DFT results

Crystal  Symmetry  Case  Method  Calculated lowest direct band-gap energy E_dir [eV]  measured
C  No. 227  -  r2SCAN meta-GGA  5.862  smallest direct gap = 7.3 eV (diamond, Γ25'v to Γ15c)
In3Ga2P5  R3m  +0.75% uniaxial strain along [11-20]  DFT (PBE)  0.661  -
MgO₄Zn₃  No. 38  -3.6% biaxial strain parallel to (010)  GW (G₀W₀@PBE)  2.736  MgO4Zn3 (alloy, P63mc): band gap = 3.83 eV (film, optical absorption)
In₈SSe₃Te₄  -  2D sheet, +1.5% equibiaxial in-plane strain  PBE0@PBE  2.454  -
Al₂S₃  No. 169  2 GPa  vdW-DF2  3.424  Al2S3 (α, P61) at ambient pressure: band gap = 4.1 eV (300 K)
SnGeO2  P4/nmm  +1.5% biaxial strain in the (001) plane  DFT-LDA  1.822  -
BaCl2  P-62m  -1.5% uniaxial strain along [11-20], other dimensions held  HSE06@PBE  5.835  -
BaNaNbO₆Zr  No. 216  -  revPBE  2.419  -
anatase O₂Ti  No. 141  -2% strain applied along the [001] axis  GW (G₀W₀@PBE)  3.985  unstrained O2Ti (anatase, I41/amd): smallest direct gap = 3.5 eV
rutile-type O₂Si  -  -  DFT-LDA  5.054  optical gap = 8.75 eV (single crystal, 290 K, optical absorption threshold)
FeSi-type RuSi  P213  -  DFT (PBEsol)  0.307  band gap = 0.26 eV (electrical transport)
InSe  No. 140  -  DFT (PBE)  0.428  InSe (layered): smallest direct gap = 1.42 eV (optical)
InN₆Sc₅  No. 12  -  PW91  1.258  -
B-Nb₂O₅  No. 15  -  HSE06@PBE  4.685  Nb2O5 (orthorhombic, Pbam): band gap = 3.5 eV
WMoO6  -  sheet, +2% uniaxial strain in its plane, at right angles to a shortest lattice vector, other dimensions held  HSE06@PBE  4.280  -
Cd3HgTe4  R3m  -  DFT (PBE)  0.200  Cd0.75Hg0.25Te (alloy, F-43m): optical gap = 1.15 eV (film, electrodeposited as x = 0.72, annealed at 300 C with Hg loss, optical absorption)